Computed values

paraelectric NbLiO₃ (space group R-3c, rhombohedral), +1.5% biaxial strain in the (11-20) plane, other dimensions held by PBE0@PBE → calculated smallest direct gap 5.115 eV [lab value: unstrained NbLiO3 (R3c): smallest direct gap = 4.3 eV (single crystal, 298 K, direct transition)]
lead zinc selenide PbZnSe₂, 2D sheet, +1.5% biaxial strain in its plane by GGA-PBE → calculated smallest direct gap 1.076 eV
SrBaHf2O6 (space group P4/mmm) by HSE06 hybrid DFT → calculated smallest direct gap 5.484 eV
hexagonal BN, +1% uniaxial strain along [11-20] by HSE06@PBE → calculated smallest direct gap 4.824 eV [lab value: BN (hexagonal (layered), P63/mmc): smallest direct gap = 6.42 eV (film, 300 K, photocurrent excitation spectroscopy)]
K₃Cl₂I (space group P-6m2, hexagonal), at 2 GPa by HSEsol → calculated smallest direct gap 4.509 eV
Al₂GaBN₄ (space group P-6m2, hexagonal) by HSE06+D3(BJ) → calculated smallest direct gap 2.992 eV
wurtzite InAs (space group P6₃mc, hexagonal) by PBEsol0 → calculated smallest direct gap 1.174 eV [lab value: InAs (wurtzite, P63mc): band gap = 0.48 eV (nanostructure, 10 K, polarized photocurrent spectroscopy)]
lithium gallium bromide LiGaBr₄, 2D sheet by HSE06 hybrid DFT → calculated smallest direct gap 3.331 eV
strontium niobium indium oxide Sr₂NbInO₆ (space group Fm-3m, cubic), at 4.5 GPa by r2SCAN meta-GGA → calculated smallest direct gap 4.228 eV
BiSbSeTe₂ (space group R3m, rhombohedral) by r2SCAN+D4 → calculated smallest direct gap 0.187 eV
alpha-Ga₂O₃ (space group R-3c, rhombohedral), +3% biaxial strain in the (0001) plane by GW (G₀W₀@PBE) → calculated smallest direct gap 3.850 eV [lab value: unstrained Ga2O3 (corundum, R-3c): smallest direct gap = 5.32 eV]
SnSiO4 (space group Cmmm), +1% uniaxial strain along [100] by HSE06@PBE → calculated smallest direct gap 3.574 eV